{"compound": "ordered Hf0.5Zr0.5Mo2", "space_group": "F-43m, no. 216", "method": "PBEsol", "a-axis length [Å]": 7.512}
{"compound": "MoRu2Ir2Al4", "space_group": "P3m1", "method": "PBEsol", "N(E) within ~0.4 eV of EF [states/eV per atom]": 0.729}
{"compound": "t-ZrO2", "system": "(100)-oriented surface, film 9.0 angstroms in thickness", "method": "PBEsol", "γ_surf [J/m^2]": 1.5, "experiment": "ZrO2 (tetragonal, P42/nmc): mean surface energy = 0.9 J/m² (nanostructure, surface enthalpy, nanocrystalline samples, area from XRD crystallite size, oxide melt solution calorimetry)"}
{"compound": "PtSnSe4", "space_group": "P21/m, no. 11", "system": "nanosheet, 2 layers thick", "method": "rev-vdW-DF2", "calculated minimum direct band gap [eV]": 0.760}
{"compound": "ordered AlP0.6As0.4", "space_group": "Imm2, no. 44", "method": "PET-MAD-S 1.6 (machine-learned potential)", "GH [GPa]": 44.43, "VRH-averaged elastic modulus E [GPa]": 111.1, "ν (Hill average)": 0.250, "Vickers hardness (empirical model) [GPa]": 6.710, "polycrystalline longitudinal elastic wave velocity vl [km/s]": 6.751, "S-wave velocity of the polycrystalline material [km/s]": 3.898}
{"compound": "WNbS2Se2", "space_group": "P-6m2, no. 187", "system": "substitutional molybdenum on the tungsten site (Mo_W), 1 in every 4 substituted", "method": "TPSS", "remark": "doubtful", "N(E) within ~0.4 eV of EF [states/eV per atom]": 0.397}
{"compound": "ordered K0.5Na1.5BaSnO4", "space_group": "P1, no. 1", "method": "PBE+D3(BJ)", "remark": "doubtful", "hole conductivity effective mass (directional harmonic mean) [m_e]": 1.570}
{"compound": "HfZrCN", "space_group": "P3m1", "system": "neutral N vacancy, 36-atom cell", "method": "LDA", "mean outward NN displacement Δr around the defect [Å]": 0.063, "maximum host-atom displacement [Å]": 0.129}
{"compound": "ordered W0.25Mo0.75Se0.75Te1.25", "space_group": "P3m1, no. 156", "system": "substitutional arsenic on the tellurium site (As_Te) (site 1 of 5), 1 in every 15 substituted", "method": "MACE-MPA-0 (machine-learned potential)", "remark": "doubtful: it includes the strain energy of another functional's geometry", "ΔE_sub [eV]": 0.5}
{"compound": "IrO2", "space_group": "P42/mnm", "system": "Bi substituting for Ir, 1 in 8", "method": "PBE", "N(E) within ~0.4 eV of EF [states/eV per atom]": 0.499}
{"compound": "Hf3WSe8", "space_group": "Pmm2, no. 25", "system": "substitutional arsenic on the selenium site (As_Se) (site 4 of 4), 1 in every 16 substituted", "method": "r2SCAN", "N(E) within ~0.4 eV of EF [states/eV per atom]": 0.365}
{"compound": "Mg2CdCl6", "space_group": "P-31m", "method": "r²SCAN+rVV10", "Γ-point frequency of the computational cell's topmost phonon branch [cm⁻¹]": 317.5}
{"compound": "ordered Zr0.5Ti0.5N", "space_group": "R-3m, no. 166", "method": "PBE", "N(E) within ~0.4 eV of EF [states/eV per atom]": 0.391}
{"compound": "SnHfPbBaO6", "space_group": "I-4, no. 82", "method": "PBE", "remark": "doubtful", "hole conductivity effective mass (directional harmonic mean) [m_e]": 2.148}
{"compound": "Ni3Ti3GeSi2", "space_group": "P-6, no. 174", "method": "PBEsol", "ρ [g/cm^3]": 6.361, "average nearest-neighbor distance [Å]": 2.409, "a-axis length [Å]": 6.093, "c lattice constant [Å]": 3.641, "average distance from Ni to its 12 nearest neighbors [Å]": 2.629}
{"compound": "fluorite CaF2", "method": "revPBE", "cell volume per atom [Å3/atom]": 15, "experiment": "volume = 13.59 Å³/atom (diffraction)"}
{"compound": "CuNiTi", "space_group": "I4mm, no. 107", "system": "neutral antisite titanium on the copper sublattice (Ti_Cu), 27 atoms per supercell, pure elements as reference", "method": "PET-OMat-S (machine-learned potential)", "E_form [eV]": 1.3}
{"compound": "SrCsF3", "space_group": "Pm-3m, no. 221", "method": "PBEsol", "cell volume per atom [Å3/atom]": 21}
{"compound": "ordered Hf0.5Zr0.5S2", "space_group": "P21/m, no. 11", "method": "HSE06", "calculated largest energy gap near the Fermi level [eV]": 1.751, "calculated highest occupied to lowest unoccupied eigenvalue gap [eV]": 1.751}
{"compound": "Sn6Mn6Mg", "space_group": "P6/mmm, no. 191", "method": "PBEsol", "formation enthalpy [eV atom⁻¹]": 0.0}
{"compound": "Al5InP6", "space_group": "P3m1, no. 156", "system": "neutral phosphorus monovacancy (V_P) (site 2 of 6), 48 atoms per supercell, pure elements as reference", "method": "MACE-MPA-0 (machine-learned potential)", "E_form [eV]": 3.6}
{"compound": "Bi3SbTe6", "system": "nanosheet", "method": "rSCAN", "conduction band minimum below the vacuum level [eV]": 4.5}
{"compound": "cuprite Cu2O", "system": "(111)-oriented surface, film 12.1 angstroms in thickness", "method": "LDA", "conduction band minimum below the vacuum level [eV]": 4.5, "experiment": "Cu2O (cuprite, Pn-3m): electron affinity = 3.3 eV (approximate)"}
{"compound": "Cu3Pd", "space_group": "P4/mmm, no. 123", "system": "neutral copper monovacancy (V_Cu) (site 1 of 2), -2% biaxial strain in the (001) plane, 32-atom supercell", "method": "PBEsol", "N(E) within ~0.4 eV of EF [states/eV per atom]": 0.362}